Ti$_{3}$InN (C2/m, No. 12) | r²SCAN+SOC | formation energy -0.96 eV per atom
D019 Ti$_{3}$Sn, gallium on the tin site, 1 out of 6 | vdW-DF2 | N(E) within ~0.4 eV of E$_{F}$ 1.357 states/eV per atom
RbPt$_{2}$Se$_{3}$ (R-3m, No. 166), neutral platinum vacancy defect (4-fold site), 24 atoms per supercell | TASK | calculated max. energy gap near E$_{F}$ 0.630 eV | calculated energy of the lowest unoccupied state relative to the highest occupied state 0.000 eV
Ag$_{3}$In (I4/mmm, No. 139), (100) facet, slab thickness = 4.2 Å | DFT-PBEsol (remark: doubtful) | N(E) within ~0.2 eV of E$_{F}$ 0.306 states/eV per atom
Sr$_{2}$HfS$_{4}$ (Pbam, No. 55), (100) facet, slab thickness = 14.6 Å | HSE12s+SOC | electron affinity 3.30 eV
Ta$_{15}$Nb (Cmmm, No. 65), molybdenum on the tantalum site (site 2 of 7), 1 out of 45 | DFT-HSE06 | energy of substitution -0.39 eV
NaGaTe2 (I-42d) | MACE-MPA-0 (machine-learned potential) | elastic stiffness coefficient c$_{44}$ 11.66 GPa | Poisson's ratio from the Hill-averaged bulk and shear moduli 0.339 | polycrystalline longitudinal elastic wave velocity v$_{l}$ 2.669 km s⁻¹ | transverse elastic wave velocity in the polycrystal 1.317 km s⁻¹ | Debye temperature from elastic constants 135.2 K
W$_{2}$Ir$_{3}$Co$_{3}$ (P-6m2, No. 187), neutral iridium on the cobalt site, 24 atoms per supercell | DFT-PBEsol | average nearest-neighbor outward relaxation at the defect site 0.026 Å | maximum host-atom displacement 0.048 Å
α-NiMoO$_{4}$ (C2/m, No. 12) | r²SCAN+rVV10 | formation energy -1.86 eV per atom; vs lab value: formation enthalpy = -251.3 kcal/mol (298 K)
Pd10Au2In3Bi (Pmmm) | DFT-r2SCAN | formation energy -0.41 eV per atom
Nb$_{4}$Rh (R-3m, No. 166), neutral rhodium vacancy defect, 35 atoms per supercell | DFT-HSE06 | N(E) within ~0.4 eV of E$_{F}$ 0.665 states/eV per atom
AgGaS2 (Pna21) | DD-RSH-CAM | calculated max. energy gap near E$_{F}$ 2.883 eV | calculated energy of the lowest unoccupied state relative to the highest occupied state 2.883 eV; vs lab value: AgGaS2 (Pna21): band gap = 2.7 eV (nanostructure, 295 K, optical absorption)
BiSbSSeTe (Pm) | HSE06+D3 | calculated band gap E$_{g}$ 0.52 eV
RhCu7 (Fm-3m) | LAK | N(E) within ~0.4 eV of E$_{F}$ 0.443 states/eV per atom
Ga$_{6}$NP$_{2}$As$_{3}$ (Pm, No. 6), aluminum on the gallium site (site 6 of 6), 1 out of 12 | DFT-HSE06 | calculated energy of the lowest unoccupied state relative to the highest occupied state 0.184 eV
MgCN$_{2}$ (R-3m, No. 166), (11-20) facet, slab thickness = 8.2 Å | MGGAC | electron affinity 1.29 eV
Tl$_{2}$MnCl$_{2}$Br$_{4}$ (I4/mmm, No. 139), (101) facet, slab thickness = 17.1 Å | r²SCAN+rVV10 | calculated band gap E$_{g}$ 0.74 eV
Hf$_{3}$CN$_{2}$ (P4/mmm, No. 123), neutral nitrogen vacancy defect (site 2 of 3), 48-atom simulation cell, with respect to the elemental phases | DFT-r2SCAN (remark: doubtful) | defect formation enthalpy ΔH$_{f}$ 3.47 eV
TiMo4 (R-3m), Ta substituting for Ti, 1 in 7 | r²SCAN+SOC | N(E) within ~0.4 eV of E$_{F}$ 0.534 states/eV per atom
K$_{4}$Cu$_{2}$SbBi (Amm2, No. 38) | DFT-r2SCAN | formation energy -0.36 eV per atom
RhCo$_{2}$Ni$_{3}$Al$_{6}$ (Amm2, No. 38), neutral aluminum on the nickel site (site 2 of 3), 24 atoms per supercell | BEEF-vdW | N(E) within ~0.4 eV of E$_{F}$ 0.431 states/eV per atom | spin polarization around the Fermi energy 4.64 % | total magnetic moment per cell 1.213 μ_B | largest local magnetic moment (spin contribution) 0.415 μ_B
TiAu$_{2}$Al (P4/mmm, No. 123), (110) facet, slab thickness = 4.3 Å | PBEsol+DMFT | largest lasting magnetic moment of any d shell in the paramagnetic regime 0.853 μ_B | largest instantaneous d-electron local moment 1.803 μ_B | quasiparticle mass enhancement factor m*/m$_{b}$ 1.820
HfPd$_{4}$Zn$_{5}$ (P4/mmm, No. 123), (101) facet, slab thickness = 12.1 Å | DFT-r2SCAN | mean NN distance 2.592 Å | film thickness measured between the outermost atomic centers 11.13 Å | minimum nearest-neighbour distance 2.521 Å
GaGeTe$_{3}$ (P-31m, No. 162) | rVV10 | B$_{0}$ 27 GPa